Calculated properties

formula, space group, observed, theory, average volume per atom [Å3/atom]
Cs2CrF5, P4/mmm, -, hybrid DFT (HSE06), 22.1
Na₄FeO₂F₃, No. 164, -, r²SCAN+U, 11.3
Sc₂NiGe, No. 31, -, DFT (PBE), 18.1
K₂NaRhF₆, No. 9, K2NaRhF6 (Fm-3m): volume = 14.62 Å³/atom (diffraction), DFT (r2SCAN), 15.6